Computed values

With PET-OMAD-S (machine-learned potential), we obtain for B2 IrY (space group Pm-3m) an incompressibility of 134 GPa.

With GGA-PBE, we obtain for B2 AuZn (space group Pm-3m) (-0.5% uniaxial strain along [111]) a DOS near EF (about ±0.2 eV) of 0.236 states/eV per atom, a mean Fermi speed of 15.42 10⁵ m/s, a direction-averaged ωp of 9.452 eV, a ħω_p,ab of 9.408 eV, an intraband plasma frequency ωp (E ∥ c) of 9.538 eV and a directionally averaged resistivity–mean free path product of 8.377 10⁻¹⁶ Ω m².

With GGA-PBEsol, we obtain for LaRu2Si2 (space group I4/mmm) (on the lattice of LaNi2Si2) an electron-phonon resistivity at 300 K of 13.4 μΩ·cm.

With r²SCAN, we obtain for CSiTaW (space group Pmm2) a formation enthalpy of -0.04 eV atom⁻¹.

With GGA-PBEsol, we obtain for HgMgS2 (space group P-4m2) (-2% biaxial strain in the (001) plane) a c13 of 54.87 GPa, a c33 of 75.10 GPa, a c44 of 23.34 GPa, a strain energy per atom of 2.870 meV per atom, an avg. in-plane stress (+ = tension) of -0.981 GPa and a VRH Poisson's ratio of 0.383.

Calculations on CoO2Pt (space group R-3m) (+4.5% biaxial strain in the (0001) plane) with GGA-PBEsol yield a volume of 10.8 A^3/atom.

Calculations on AlB2N2P (space group P3m1) (+0.75% biaxial strain in the (0001) plane) with PET-OMat-S (machine-learned potential) yield a strain energy per atom of 1.499 meV per atom and an avg. in-plane stress (+ = tension) of 3.296 GPa.

With GGA-PBEsol, we obtain for AlAu2Ti (space group Fm-3m) a volume of 16.2 A^3/atom.

With GGA-PBEsol, we obtain for YSc3Ni4Bi4 (space group P-43m) an incompressibility of 97 GPa.

Calculations on Nb (space group Im-3m) (at 2 GPa) with GGA-PBEsol yield a volume of 17.3 A^3/atom. When Nb (Im-3m) at ambient pressure is measured, the volume is 17.98 Å³/atom (diffraction).

With GGA-PBEsol, we obtain for B2Hf (space group P6/mmm) (on the lattice of AlB2) a basal-plane resistivity due to electron-phonon scattering at 300 K of 2.671 μΩ·cm, a c-axis resistivity due to electron-phonon scattering at 300 K of 3.369 μΩ·cm, an electron-phonon coupling parameter of 0.098 and an electron mean free path at 300 K of 76.04 nm. When unstrained B2Hf (P6/mmm) is measured, the resistivity is 10 μΩ cm. When unstrained B2Hf (hexagonal, P6/mmm) is measured, the resistivity is 9 μΩ cm.

With GGA-PBEsol, we obtain for MoW2 (space group Immm) a DOS near EF (about ±0.2 eV) of 0.805 states/eV per atom and a mean Fermi speed of 6.299 10⁵ m/s.